DFT results

compound	space group	measured	theory	refractive index anisotropy (Δn)	n
orthorhombic LaDyIn2O6	Pmn2_1	-	r2SCAN, of the electrons alone, at long wavelengths	0.044	2.088
orthorhombic SrCu2GeSe4	Ama2	-	r2SCAN, of the electrons alone, at long wavelengths	0.300	2.867
monoclinic GaSb3O6	Cc	-	r2SCANh, of the electrons alone, at long wavelengths	0.080	2.011
triclinic tetravanadium heptoxide (V4O7)	P-1	-	HSE06, on the structure from r2SCAN+U, of the electrons alone, at long wavelengths	1.601	3.367
ZnV3O8	Iba2	-	HSE06, on the structure from r2SCAN+U, of the electrons alone, at long wavelengths	0.008	2.086
ilmenite-type LiNbO3	R-3	LiNbO3 (R3c): size of the birefringence = 0.09 (single crystal, at 589 nm), refractive index = 2.2 (average index)	r2SCANh, of the electrons alone, at long wavelengths	0.361	1.998
triclinic WAs14O24	P1	-	r2SCANh, of the electrons alone, at long wavelengths	0.052	1.760
cubic boron nitride (BN)	F-43m	refractive index = 2.117 (cubic (zincblende), at 589 nm, 300 K); BN (hexagonal layered (hBN), P63/mmc): size of the birefringence = 0.9 (single crystal, at 250 nm, optically negative, imaging spectroscopic ellipsometry)	r2SCAN, of the electrons alone, at long wavelengths	0.000	2.110
tetragonal Li2MgGeTe4	I-4	-	HSE06, of the electrons alone, at long wavelengths	0.091	2.408
monoclinic Mg2HgSe3	Cc	-	r2SCANh, of the electrons alone, at long wavelengths	0.034	2.313
orthorhombic Gd2GaSbO7	Imma	-	HSE06, on the structure from r2SCAN, of the electrons alone, at long wavelengths	0.030	1.996
spinel cobalt(II) chromite	Fd-3m	-	HSE06, on the structure from r2SCAN+U, of the electrons alone, at long wavelengths	0.000	2.170
monoclinic Sc2V3O8	C2/m	-	HSE06, on the structure from r2SCAN, of the electrons alone, at long wavelengths	1.315	2.672
tetragonal LiAgHgI4	I-4	-	r2SCAN, of the electrons alone, at long wavelengths	0.036	2.137
Fe2WO6	Pbcn	-	HSE06, on the structure from r2SCAN+U, of the electrons alone, at long wavelengths	0.112	2.475
monoclinic Bi2Si2O7	C2/m	-	r2SCANh, of the electrons alone, at long wavelengths	0.135	1.957
orthorhombic disilver sulfide (Ag2S)	Cmcm	Ag2S (P21/c): refractive index = 3.55 (at 589 nm)	r2SCAN, of the electrons alone, at long wavelengths	0.287	3.009
AgGa(SO4)2	C2/m	-	HSE06, of the electrons alone, at long wavelengths	0.048	1.615
B2 barium monosulfide	-	BaS (Fm-3m): refractive index = 2.155 (at 589 nm, 298 K)	PBE0, of the electrons alone, at long wavelengths	0.000	2.307
hexagonal ordered Cs0.5Na0.5O	P6_3/mmc	-	r2SCANh, of the electrons alone, at long wavelengths	0.187	1.672
thortveitite-type indium digermanate	-	-	r2SCANh, of the electrons alone, at long wavelengths	0.055	1.847
TiO2(B)	C2/m	TiO2 (phase not stated): refractive index = 2.9 (at 488 nm, 298 K); TiO2 (rutile, P42/mnm): size of the birefringence = 0.279 (single crystal, at 650 nm)	r2SCANh, of the electrons alone, at long wavelengths	0.063	2.271
triclinic Ca4TiSn3Si4O20	P-1	-	PBE0, of the electrons alone, at long wavelengths	0.050	1.795
orthorhombic NaSrVF6	P2_12_12_1	-	HSE06, on the structure from r2SCAN+U, of the electrons alone, at long wavelengths	0.004	1.437